Simulation summary

[PBE+U] SnCr3O7 [P21/m]: cell parameter a = 6.466 Å, lattice constant b = 3.718 Å, unit-cell edge length c = 10.58 Å, conventional unit-cell parameter β = 96.60 degrees
[rev-vdW-DF2] 1T-TaSe2 [P-3m1], -1% biaxial strain in the (0001) plane: cell parameter a = 3.434 Å, unit-cell edge length c = 6.310 Å, density ρ = 8.731 g/cm^3, average nearest-neighbor distance = 2.600 Å, shortest Ta nearest-neighbour distance = 2.600 Å, distance from tantalum to the furthest atom in its first coordination sphere = 2.600 Å; vs experiment: unstrained TaSe2 (1T, P-3m1): a = 3.477, c = 6.263 Å, density 8.569 g/cm³
[PBE] La₄PdNiO₈ [C2/m], at 1.5 gigapascals (remark: not the ground state): cell parameter a = 13.38 Å, lattice constant b = 3.918 Å, unit-cell edge length c = 8.023 Å, density ρ = 6.835 g/cm^3, average nearest-neighbor distance = 2.136 Å, shortest Ni nearest-neighbour distance = 1.959 Å
[PBE] Co₂Ni₃CuAl₆ [Cm]: cell parameter a = 12.22 Å, lattice constant b = 4.100 Å, unit-cell edge length c = 7.074 Å, density ρ = 5.921 g/cm^3, average nearest-neighbor distance = 2.474 Å, conventional unit-cell parameter β = 124.8 degrees
[PBE] cristobalite-type boron arsenate [I4̄], uniaxial strain ∥ [110]: +1%: cell parameter a = 4.612 Å, unit-cell edge length c = 6.844 Å, density ρ = 3.417 g/cm^3, average nearest-neighbor distance = 1.522 Å, shortest O nearest-neighbour distance = 1.482 Å, distance from oxygen to the furthest atom in its first coordination sphere = 1.482 Å; vs experiment: unstrained BAsO4 (I-4): a = 4.458, c = 6.796 Å; unstrained BAsO4 (tetragonal, I-4): density 3.64 g/cm³ (298 K)
[PBE] Ni5S8 [C2/m], -1% biaxial strain in the (001) plane: cell parameter a = 10.02 Å, lattice constant b = 6.712 Å, unit-cell edge length c = 7.689 Å, density ρ = 4.583 g/cm^3, average nearest-neighbor distance = 2.260 Å, shortest Ni nearest-neighbour distance = 2.224 Å
[rev-vdW-DF2] In₂B₄N₃P₃ [P3m1]: cell parameter a = 2.949 Å
[PBE] Sn₂GeS₃ [P3̄m1]: cell parameter a = 4.037 Å, unit-cell edge length c = 9.921 Å, density ρ = 4.818 g/cm^3, average nearest-neighbor distance = 2.836 Å
[PBEsol] ferroelectric cesium dihydrogen phosphate, biaxial ε∥ = -1.6%, (001) plane: cell parameter a = 4.796 Å, lattice constant b = 6.166 Å, unit-cell edge length c = 7.932 Å, density ρ = 3.365 g/cm^3, average nearest-neighbor distance = 1.449 Å, shortest P nearest-neighbour distance = 1.516 Å; vs experiment: CsH2PO4 (P21): a = 7.904, b = 6.316, c = 4.895 Å (on the paper's own axes); unstrained CsH2PO4 (monoclinic, P21/m): density 3.2 g/cm³
[r2SCAN+D3(BJ)] CrO3 [Ama2]: cell parameter a = 5.722 Å, lattice constant b = 8.299 Å, unit-cell edge length c = 4.691 Å, density ρ = 2.981 g/cm^3; vs experiment: a = 5.743, b = 8.557, c = 4.789 Å (diffraction, on the paper's own axes), density 2.8 g/cm³
[PBEsol] CuAlCr4S8 [F-43m]: cell parameter a = 9.828 Å, density ρ = 3.884 g/cm^3, average nearest-neighbor distance = 2.293 Å, shortest Al nearest-neighbour distance = 2.277 Å, distance from aluminum to the furthest atom in its first coordination sphere = 2.277 Å; vs experiment: a = 9.941 Å (300 K, synchrotron powder XRD)
[PBE] In₂ScGaO₆ [R3], uniaxial strain ∥ [112̄0]: -2.4%: cell parameter a = 5.402 Å, unit-cell edge length c = 14.47 Å, density ρ = 6.106 g/cm^3, average nearest-neighbor distance = 2.036 Å, shortest Ga nearest-neighbour distance = 1.959 Å, distance from gallium to the furthest atom in its first coordination sphere = 2.156 Å
[r²SCAN] Y₂NBr₃ [Ibam], at 3 gigapascals: cell parameter a = 6.861 Å, lattice constant b = 13.21 Å, unit-cell edge length c = 6.154 Å, density ρ = 5.140 g/cm^3, average nearest-neighbor distance = 2.559 Å
[PBEsol] BaPbSn2O6 [Amm2], -1% biaxial strain in the (001) plane: cell parameter a = 8.117 Å, lattice constant b = 5.740 Å, unit-cell edge length c = 5.875 Å, density ρ = 8.224 g/cm^3, average nearest-neighbor distance = 2.153 Å, shortest O nearest-neighbour distance = 2.029 Å
[PBE] TiTaRuCu [F4̄3m], at 4 gigapascals: cell parameter a = 6.203 Å, density ρ = 10.95 g/cm^3, average nearest-neighbor distance = 2.686 Å, shortest Cu nearest-neighbour distance = 2.686 Å, distance from copper to the furthest atom in its first coordination sphere = 2.686 Å, volumetric strain = -1.971 %
[PBE] tetra-auricupride (AuCu), biaxial ε∥ = +2%, (001) plane (remark: doubtful: the k-mesh, or the interpolation on it, may be too coarse): cell parameter a = 2.958 Å, unit-cell edge length c = 3.451 Å, distance from copper to the furthest atom in its first coordination sphere = 2.958 Å, relative change in the (001) interplanar spacing = -3.224 %; vs experiment: unstrained AuCu (P4/mmm): a = 2.8, c = 3.67 Å (X-ray diffraction)